Computed values

crystal & space group & case & theory & remark & result & experimental value \\
\hline
orthorhombic HfNb₃O₈ & Immm & - & PBE & - & volume 12.2 Å^3/atom & - \\
MgHgCrF6 & P42nm & - & PBE+U & - & heat of formation -2.76 eV per atom & - \\
α-gallium & - & biaxial ε∥ = +2.4%, (100) plane & PBEsol & without LO-TO splitting & top zone-centre optical mode 235 cm-1 & unstrained Ga (Cmce): highest zone-centre phonon = 246 cm⁻¹ (Raman scattering) \\
beta-GaInO₃ & - & biaxial ε∥ = +4.5%, (010) plane & PBEsol & - & a 13.59 Å; cell length b 3.149 Å; lattice parameter c 6.291 Å; crystal density 5.862 g/cm³; mean distance to the closest neighbouring atom 1.935 Å; minimum first-shell distance around Ga 1.870 Å & - \\
trigonal CGeSn₂ & P3m1 & - & MACE-MPA-0 (machine-learned potential) & - & C44 22.97 GPa; ν (Hill average) 0.337; hardness (Vickers, empirical estimate) 3.607 GPa; vL (polycrystal) 4.016 km/s; isotropic aggregate VS 1.990 km/s; ΘD (elastic) 236.7 K & - \\
Sc2Se2Te & - & sheet & PBE+SOC & - & electron band mass 0.74 m_e & - \\
orthorhombic CNTaW & Pmn2₁ & - & PET-MAD-S 1.6 (machine-learned potential) & - & bulk modulus 290 GPa & - \\
tetragonal Al₆BGaP₈ & P-42m & - & PBE & - & crystal density 2.601 g/cm³; mean distance to the closest neighbouring atom 2.269 Å; a 5.389 Å; lattice parameter c 10.78 Å; P-site bond distance averaged over the first neighbor shell 2.306 Å & - \\
monoclinic HfO₅W & Pm & - & r²SCAN & - & volume 12.9 Å^3/atom & - \\
tetragonal AlIrRuTi & P4mm & +3% uniaxial strain parallel to [001] & r²SCAN & doubtful & strain energy 13.13 meV/atom & - \\
BaCaTi2O6 & Fm-3m & - & PBE0 & - & computed energy gap 4.05 eV & - \\
orthorhombic AlCu₆Ga & Pmm2 & keeping the Cu₆AlSn lattice & r2SCAN+D3(BJ) & - & DOS near EF (about ±0.2 eV) 0.322 states/eV per atom & - \\